Simulation summary

According to PBEsol, Cu1 Pd1 Sn8 (space group C222) has a density of states within about 0.2 eV of the Fermi energy of 0.401 states/eV per atom.
At the PBEsol level, TiZr (space group Pmmn) shows a density of states within about 0.2 eV of the Fermi energy of 1.136 states/eV per atom.
At the PBEsol level, C1 Ge1 Nb2 (space group P6_3/mmc) (in the Nb2CSn lattice) shows a density of states within about 0.2 eV of the Fermi energy of 0.466 states/eV per atom.
At the vdW-DF level, S2 Se2 Sn1 Ti1 (space group C2/m) (+1% [010] uniaxial strain) shows a density of states within about 0.2 eV of the Fermi energy of 0.317 states/eV per atom, an elastic strain energy of 0.608 meV per atom and a σ_uniaxial (tensile > 0) of 0.723 GPa.
At the optB88-vdW level, 3R-tantalum disulphide shows a density of states within about 0.2 eV of the Fermi energy of 0.773 states/eV per atom and a Fermi velocity averaged over the Fermi surface of 2.582 10⁵ m/s.
According to WC, CaLuAl4Ge4 (space group P2/m) has a density of states within about 0.2 eV of the Fermi energy of 0.203 states/eV per atom.
According to r2SCAN, TaCu (space group R-3m) has a density of states within about 0.2 eV of the Fermi energy of 0.711 states/eV per atom and a Fermi velocity averaged over the Fermi surface of 5.614 10⁵ m/s.
According to r2SCAN, S2 Sc1 Ta1 (space group P-3m1) (+4.5% (11-20) biaxial strain) (remark: doubtful) has a density of states within about 0.2 eV of the Fermi energy of 0.220 states/eV per atom and a Fermi velocity averaged over the Fermi surface of 3.262 10⁵ m/s.
According to LDA, Co1 Ni1 Pt2 Si4 (space group Pm) (+4.5% biaxial strain in (001), no Poisson relaxation) has a density of states within about 0.2 eV of the Fermi energy of 0.353 states/eV per atom.
At the LDA level, Mn1 O4 Ru1 (space group Cmmm) (remark: doubtful) shows a density of states within about 0.2 eV of the Fermi energy of 0.565 states/eV per atom, a spin polarization near the Fermi level of 10.60 % and a maximum site-projected spin moment of 2.366 μ_B.
According to r2SCAN, C15 ZrZn2 (space group Fd-3m) has a density of states within about 0.2 eV of the Fermi energy of 1.224 states/eV per atom.
According to LDA, Hg1 Sn2 (space group Fm-3m) (remark: doubtful) has a density of states within about 0.2 eV of the Fermi energy of 0.356 states/eV per atom and a Fermi velocity averaged over the Fermi surface of 7.349 10⁵ m/s.
At the r²SCAN+D4 level, CrB-type YbSi (space group Cmcm) shows a density of states within about 0.2 eV of the Fermi energy of 0.354 states/eV per atom and a Fermi velocity averaged over the Fermi surface of 4.348 10⁵ m/s.
At the PBE level, rock-salt zirconium(III) nitride (space group Fm-3m) shows a density of states within about 0.2 eV of the Fermi energy of 0.342 states/eV per atom, a Fermi velocity averaged over the Fermi surface of 9.986 10⁵ m/s, a G_H of 148.5 GPa, a polycrystalline Young's modulus (Hill) of 371.9 GPa, a C11 of 533.8 GPa and a C12 of 108.6 GPa. In experiments on it, the shear modulus is 160 GPa, the Young's modulus is 510 GPa (fcc), the C11 is 471 GPa (295 K, neutron scattering) and the C12 is 88 GPa (295 K, neutron scattering).
According to PW91, WCu (space group P4/nmm) (-1.6% biaxial strain in the (100) plane) has a density of states within about 0.2 eV of the Fermi energy of 0.545 states/eV per atom and a Fermi velocity averaged over the Fermi surface of 3.974 10⁵ m/s.
According to PBEsol, Ba2Hf2P3Cl3 (space group P-6m2) (-3% biaxial strain in the (0001) plane) has a density of states within about 0.2 eV of the Fermi energy of 0.262 states/eV per atom, an elastic strain energy of 12.46 meV per atom and a half-trace of the in-plane stress tensor (compression negative) of -2.741 GPa.
At the PBE level, C1 Cu3 Hg1 (space group Pm-3m) (+2.4% biaxial strain in (001), no Poisson relaxation) shows a density of states within about 0.2 eV of the Fermi energy of 0.337 states/eV per atom, an elastic strain energy of 13.13 meV per atom and a half-trace of the in-plane stress tensor (compression negative) of 6.401 GPa.
According to LDA, Co1 Cu1 (space group Cmmm) has a density of states within about 0.2 eV of the Fermi energy of 1.119 states/eV per atom, a Fermi velocity averaged over the Fermi surface of 2.951 10⁵ m/s, a spin polarization near the Fermi level of -65.23 % and a maximum site-projected spin moment of 1.501 μ_B.
According to LDA, Hf1 O6 Sr2 Ta1 (space group I4/m) has a density of states within about 0.2 eV of the Fermi energy of 0.213 states/eV per atom.
According to PW91, Au2 Pd1 Sn1 (space group C2/m) (at 0.5 gigapascals) has a density of states within about 0.2 eV of the Fermi energy of 0.413 states/eV per atom and a Fermi velocity averaged over the Fermi surface of 8.474 10⁵ m/s.
According to PBEsol, WReS2Te2 (space group P-6m2) has a density of states within about 0.2 eV of the Fermi energy of 0.381 states/eV per atom.
At the PBE level, LaVO2S (space group P4/mmm) shows a density of states within about 0.2 eV of the Fermi energy of 0.558 states/eV per atom and a spin polarization near the Fermi level of 54.63 %.
According to PW91, Au7 Zn1 (space group P2/m) has a density of states within about 0.2 eV of the Fermi energy of 0.284 states/eV per atom.
According to PBE, Hf1 Mo1 N2 (space group P-6m2) (-2% (0001) biaxial strain) has a density of states within about 0.2 eV of the Fermi energy of 0.576 states/eV per atom, an elastic strain energy of 13.21 meV per atom and a half-trace of the in-plane stress tensor (compression negative) of -9.855 GPa.
According to PBE, Nb2C (space group P-3m1) (+1% biaxial strain in the (0001) plane) has a density of states within about 0.2 eV of the Fermi energy of 0.514 states/eV per atom, an elastic strain energy of 4.158 meV per atom and a half-trace of the in-plane stress tensor (compression negative) of 4.471 GPa.
At the r²SCAN+rVV10 level, tetragonal rutile vanadium(IV) oxide (-1% [001] uniaxial strain) shows a density of states within about 0.2 eV of the Fermi energy of 0.431 states/eV per atom, a spin polarization near the Fermi level of 100 % and a maximum site-projected spin moment of 1.109 μ_B.
According to AM05, Hf2 N4 Ti1 V1 (space group P4mm) (at 2 gigapascals) has a density of states within about 0.2 eV of the Fermi energy of 0.497 states/eV per atom.
At the PBEsol level, B20 manganese silicide (-0.8% [111] uniaxial strain) shows a density of states within about 0.2 eV of the Fermi energy of 0.683 states/eV per atom, a spin polarization near the Fermi level of -36.72 %, a maximum site-projected spin moment of 0.960 μ_B, an elastic strain energy of 0.912 meV per atom and a σ_uniaxial (tensile > 0) of -3.077 GPa. As measured, unstrained MnSi (cubic B20, P213) has an ordered moment of 0.4 μB (for Mn, helimagnetic ordered state).
According to RPBE, CsCl-type RuSi (space group Pm-3m) (+2% biaxial strain in the (001) plane) (remark: doubtful) has a density of states within about 0.2 eV of the Fermi energy of 0.145 states/eV per atom.
According to BLYP, O6 Ru1 Sn1 Sr2 (space group I4/m) (+1% (100) biaxial strain) (remark: not the ground state) has a density of states within about 0.2 eV of the Fermi energy of 0.443 states/eV per atom, a spin polarization near the Fermi level of -99.44 % and a maximum site-projected spin moment of 1.361 μ_B.
According to PBEsol, B2 Fe1 Mn1 (space group Pmc2_1) has a density of states within about 0.2 eV of the Fermi energy of 0.497 states/eV per atom, a spin polarization near the Fermi level of -59.81 % and a maximum site-projected spin moment of 1.690 μ_B.
According to TPSS, Ti2MoN3 (space group P-3m1) has a density of states within about 0.2 eV of the Fermi energy of 0.494 states/eV per atom.